Crystal  Space group  Case  measured  Method  Remark  Result
AgIO3  Pca21  -  volume 15.94 Å³/atom (diffraction)  revTPSS  it relaxed far from the starting structure  volume 15.7 Å³ per atom
HfAg  P4/nmm  -  -  MACE-MPA-0 (a learned potential that was trained on PBE), at its own relaxed structure and not DFT's  -  formation enthalpy -0.13 eV/atom
dolomite CaMg(CO3)2  R-3  -  volume 10.67 Å³/atom (297 K, diffraction)  r2SCAN+D4  -  volume 10.6 Å³ per atom
CrOCl  Pmmn  -  -  LAK  -  spin magnetic moment of Cr 2.48 Bohr magnetons
B2 CsBr  -  lattice parameters and atomic positions from r2SCAN+rVV10  band gap 7.3 eV  G₀W₀@r2SCAN  -  calculated bandgap 7.39 eV
BaCuB2O5  C2  -  static permittivity 7.3 (ceramic, microwave frequency)  PBE+D3  -  static relative permittivity 9.1
KAl3(SO4)2(OH)6  R-3m  -  -  vdW-DF3-opt2, Reuss's bound, as under hydrostatic pressure  -  bulk modulus B0 61 GPa
CaAlSiN3  Cc  -  -  DFT-LDA  -  formation enthalpy -1.64 eV/atom
chalcopyrite ZnGeAs2  I-42d  -  formation enthalpy -73.2 kJ/mol  vdW-DF2  -  formation enthalpy -0.18 eV/atom
CsCl-type IrAl  -  -  -  DFT-LDA  -  volume 13.1 Å³ per atom
rock-salt TmTe  -  4f electrons treated as valence  zone-centre LO phonon 146 cm⁻¹ (IR reflectivity)  RPBE  the same as without the splitting, since it is a metal in RPBE  top Γ-point phonon frequency ν_max with the long-range dipole-dipole (LO-TO) correction 108 cm^-1
otavite (CdCO3)  -  -  -  rev-vdW-DF2  -  elastic stiffness c33 98.9 GPa; elastic stiffness c44 34.2 GPa; elastic stiffness c66 43.9 GPa
Ba6BiB3S12  P21/c  -  -  r2SCAN0  -  formation enthalpy -1.71 eV/atom
chalcopyrite AgGaSe2  -  -  C11 80.1 GPa (inelastic neutron scattering), C12 51.6 GPa (inelastic neutron scattering), C13 52.6 GPa (inelastic neutron scattering)  optB88-vdW  -  G (polycrystalline average) 14.5 GPa; isotropic modulus of elasticity E 39.8 GPa; isotropic Poisson ratio ν 0.374; elastic stiffness c11 68.8 GPa; elastic stiffness c12 46.6 GPa; elastic stiffness c13 45.8 GPa
rhombohedral Bi2Te3  R-3m  -  a = 4.387, c = 30.498 Å (rhombohedral tetradymite, hexagonal setting, powder X-ray diffraction)  B3LYP  it relaxed far from the starting structure  a 4.496 angstrom; c-axis length 44.020 angstrom
rhombohedral B4C  -  based on the r2SCAN crystal structure  band gap 2.1 eV (rhombohedral, 298 K, listed as direct)  HSE06 with spin-orbit coupling  -  calculated bandgap 2.53 eV
Zn2MoO4(TeO3)  P21  -  -  revTPSS  -  formation enthalpy -1.49 eV/atom
β-Ga2O3  -  -  band gap 4.7 eV (approximate value)  revPBE+D3  -  calculated bandgap 2.20 eV
ottemannite Sn2S3  -  -  volume 23.34 Å³/atom (diffraction)  DFT (PBE)  -  volume 25.6 Å³ per atom
BaTe4O9  C2/c  -  -  PBE+D3  -  calculated min. direct gap 3.12 eV
CaTiSiO5  C2/c  -  -  HSE06 hybrid DFT  -  elastic stiffness c33 262 GPa; elastic stiffness c44 58.7 GPa; elastic stiffness c66 77.2 GPa
beta-GaS  -  -  electronic permittivity 6.7 (hexagonal, in the basal plane)  r2SCAN meta-GGA  -  optical permittivity ε_opt 5.55
Cs2HgSn3Se8  P212121  -  band gap 1.96 eV (orthorhombic)  HSE06+D3  -  calculated bandgap 1.85 eV
chromite (FeCr2O4)  -  -  formation enthalpy -1444.7 kJ/mol, or -2.139 eV/atom (chromite, 298 K)  B3LYP  -  formation enthalpy -2.30 eV/atom
Ba3Er2P4S16  Pbcn  on the r2SCAN structure  -  G₀W₀@HSE06  4f levels left out  calculated min. direct gap 4.39 eV
hexagonal InGaO3  P63/mmc  based on the r2SCAN crystal structure  InGaO3 (β-Ga2O3 type, C2/m): band gap 3.3 eV (approximate)  B3LYP  -  calculated bandgap 3.59 eV
Ba2BiFeS5  Pnma  -  a = 12.096, b = 8.893, c = 8.824 Å (orthorhombic Pnma, powder, 300 K, synchrotron XRPD Rietveld, on the paper's own axes)  LAK  -  a 12.393 angstrom; lattice parameter b 9.013 angstrom; c-axis length 9.167 angstrom
rock-salt LiCl  -  -  zone-centre LO phonon 398 cm⁻¹ (derived from TO frequency and measured dielectric constants, Lyddane-Sachs-Teller relation)  r2SCAN meta-GGA  -  top Γ-point phonon frequency ν_max with the long-range dipole-dipole (LO-TO) correction 401 cm^-1; ωLO(q → 0) 401 cm^-1
C40 NbSi2  -  -  -  MS2  -  magnetization M 0.00 μ_B/atom
MgZn2-type ScOs2  -  -  -  HSE06 hybrid DFT  -  volume 16.4 Å³ per atom
cubic CsPbCl3  Pm-3m  -  -  r2SCAN+rVV10  -  binding energy per atom relative to free atoms 3.37 eV/atom
Be  P63/mmc  -  -  vdW-DF2  without LO-TO splitting  highest-frequency Γ mode without LO–TO splitting 693 cm^-1